DFT results

1T-PtS2 [P-3m1] / r²SCAN / electron effective mass m* 0.31 m₀
ScZrCoZn [P4mm, tetragonal] / MACE-MPA-0 (machine-learned potential) / Hill shear modulus 35.22 GPa / isotropic Young's modulus in the Voigt–Reuss–Hill (VRH) scheme 93.31 GPa / elastic stiffness constant C11 126.4 GPa / elastic stiffness constant C12 63.95 GPa / elastic stiffness constant C13 73.08 GPa / elastic stiffness constant C33 126.6 GPa
La2Ir3CuGa4 [P-4m2, tetragonal], (110) plane strained biaxially by +2%, remaining dimensions unchanged / r²SCAN / avg. NN distance r_NN 2.685 Å / shortest La–neighbor distance in the first coordination shell 3.243 Å / longest La bond length in the first coordination shell 3.433 Å
CaIrO3 [P6322], +1.5% biaxial strain in the (0001) plane / r2SCAN+SOC / volume 14 Å³ per atom; vs experimental value: unstrained CaIrO3 (Cmcm): volume 11.30 Å³/atom (100 K, diffraction)
PtIr2NiGe4 [Pm, monoclinic] / PET-OMat-S (machine-learned potential) / lowest zone-centre optic mode frequency (negative when imaginary) 66.65 cm⁻¹
LiCdPS4 [I-4, tetragonal] / HSE / calculated E_g (direct) 4.437 eV / hole effective mass (harmonic mean over directions) 1.030 m₀
α-O [C2/m], +1% uniaxial strain along [010] / HISS / max. atomic spin moment m_s 0.661 μB
ordered Ga0.8Al0.2As0.4Sb0.6 [Imm2, orthorhombic], under biaxial strain of -1% in the (100) plane / HSE / volume 26 Å³ per atom
Mg3Cd2ZnSe6 [P-4m2, tetragonal] / HSE / mass density 4.354 g/cc / avg. NN distance r_NN 2.566 Å / unit-cell edge length a 4.221 Å / unit cell dimension c 17.92 Å / mean distance between the selenium site and the 4 closest atoms 2.586 Å
PuAl3 [R-3m, rhombohedral], uniaxial strain ε = +1.2% along [11-20] / MACE-MPA-0 (machine-learned potential) (remark: not the ground state) / volume 20 Å³ per atom
Mg2Al2Se5 [P-3m1, trigonal], P = 2 GPa / SCAN+rVV10 / hole effective mass (harmonic mean over directions) 0.670 m₀
Pt4P2O9 [Pnma, orthorhombic] / r²SCAN / electron effective mass m* 0.82 m₀